Calculated properties

[PBEsol] trigonal ordered In0.5Al0.5N [P3m1, trigonal], +0.75% uniaxial strain along [0001]: strain energy = 0.596 meV/atom, σ (uniaxial, tension positive) = 2.128 GPa
[PBEsol] rhombohedral LiAgTaNbO6 [R3, rhombohedral], +2% uniaxial strain along [1-100]: mean atomic volume = 11 Å^3/atom
[PBE] tetragonal Zr2CN [P4/mmm, tetragonal]: density of states N(E) averaged over approximately E_F ± 0.2 eV = 0.249 states/eV per atom, average v_F = 8.074 10⁵ m/s
[PBE+D3(BJ)] tetragonal ordered FeSe0.5Te0.5 [P4/nmm, tetragonal], +3% uniaxial strain along [110], other dimensions held: average nearest-neighbor distance ⟨d_NN⟩ = 2.436 Å, minimum distance from Fe to its nearest neighbors = 2.394 Å, maximum first-shell bond length around iron = 2.586 Å
[PBE] rhombohedral ordered RuCo2In0.5Al0.5 [R-3m, rhombohedral]: mean atomic volume = 13 Å^3/atom
[MACE-MPA-0 (machine-learned potential)] CaCu5-type YCo5, -1.5% biaxial strain in the (10-10) plane: mean atomic volume = 14 Å^3/atom [expt.: unstrained YCo5 (P6/mmm): volume = 13.88 Å³/atom (diffraction)]
[r2SCAN] VSSe [P3m1] (remark: doubtful): total magnetic moment per atom = 0.3 Bohr magnetons per atom
[PBE+D3(BJ)] monoclinic CdPTe3 [C2/m, monoclinic], +3.6% biaxial strain in the (001) plane: maximum first-shell bond length around cadmium = 3.083 Å, strain component in the direction normal to (001) = -1.990 %
[MACE-MPA-0 (machine-learned potential)] cubic caesium tin iodide: mean atomic volume = 50 Å^3/atom [expt.: CsSnI3 (Pnma): volume = 43.59 Å³/atom (300 K, diffraction)]
[PBE] orthorhombic ordered Ba0.5Sr0.5TaO3 [Amm2, orthorhombic], +2.4% uniaxial strain along [100]: mean atomic volume = 14 Å^3/atom
[PBE+D3(BJ)] monoclinic Hf2ZrSnTe8 [P2/m, monoclinic]: ρ_calc = 7.379 g/cc, average nearest-neighbor distance ⟨d_NN⟩ = 2.886 Å, unit-cell edge length a = 6.987 Å, unit cell dimension b = 3.902 Å, lattice parameter c = 13.11 Å, interaxial angle β in the conventional cell = 90.18 °
[PBEsol] rhombohedral yttrium orthoscandate (YScO3) [R-3c, rhombohedral]: electron effective mass = 0.65 m₀
[rev-vdW-DF2] TaMoSe2Te2 [P-6m2], +2.4% uniaxial strain along [1-100]: mean atomic volume = 24 Å^3/atom
[Stillinger-Weber (force field)] trigonal ordered Cd0.5Zn0.5S0.75Se0.25 [P3m1, trigonal], +0.5% biaxial strain in the (0001) plane (remark: without LO-TO splitting): highest Γ-point phonon frequency = 443 1/cm
[PBE] orthorhombic InB2Sb3 [Imm2, orthorhombic]: ρ_calc = 6.044 g/cc, average nearest-neighbor distance ⟨d_NN⟩ = 2.384 Å, unit-cell edge length a = 3.940 Å, unit cell dimension b = 12.04 Å, lattice parameter c = 5.811 Å, average B-site bond length (4 nearest neighbors) = 2.332 Å
[LDA] Ge5Sn [P2/m], +2.4% biaxial strain in the (001) plane, other dimensions held: density of states N(E) averaged over approximately E_F ± 0.4 eV = 0.084 states/eV per atom